Task: estimate the r2SCAN+rVV10 result for LuAuO2 (space group #166).
Answer: net magnetic moment μ 0.00 Bohr magnetons per atom

Measurements on YSF (P63/mmc) find a volume of 19.75 Å³/atom (diffraction).
Task: estimate the r2SCAN result for beta-YSF.
Answer: volume 19.8 Å³ per atom

Q: What does r2SCAN give for CoReO4Br (space group #186) (remark: the magnetic order is undecided)?
A: The maximum local magnetic moment is 2.42 μB, the saturation magnetic polarisation J_s is 0.24 T and the FM stabilisation energy against the most favourable competing order is 0.0 meV per magnetic atom.

Task: estimate the r2SCAN+U result for Co3(BO3)2 (space group I-43m).
Answer: maximum local magnetic moment 2.49 μB, saturation magnetic polarisation J_s 0.00 T and FM stabilisation energy against the most favourable competing order -33 meV per magnetic atom

Task: estimate the PBE result for Np2P (space group #164).
Answer: volume 18.1 Å³ per atom

Task: estimate the r2SCAN result for TaRe (space group Pm-3m) (no spin).
Answer: ρ 18.84 g/cc, cohesive energy (E_coh) 8.26 eV per atom and DOS at the Fermi level 0.21 per eV per atom

Q: What does PBEsol+DMFT at 600 K with a fixed double counting, paramagnetic give for Mn2ZrSn (space group #225) (double counting: fixed, kelvin: 600)?
A: The PM-state E_gap (DMFT) is 0.0 eV, the largest dynamically screened local magnetic moment along a single axis in the paramagnetic phase (DMFT) is 2.6 μB and the largest DMFT instantaneous local moment m_inst along the spin quantisation axis is 3.04 μB.

Task: estimate the r2SCAN+rVV10 result for PdRhSe2Br2 (space group #12).
Answer: E_f -0.48 eV per atom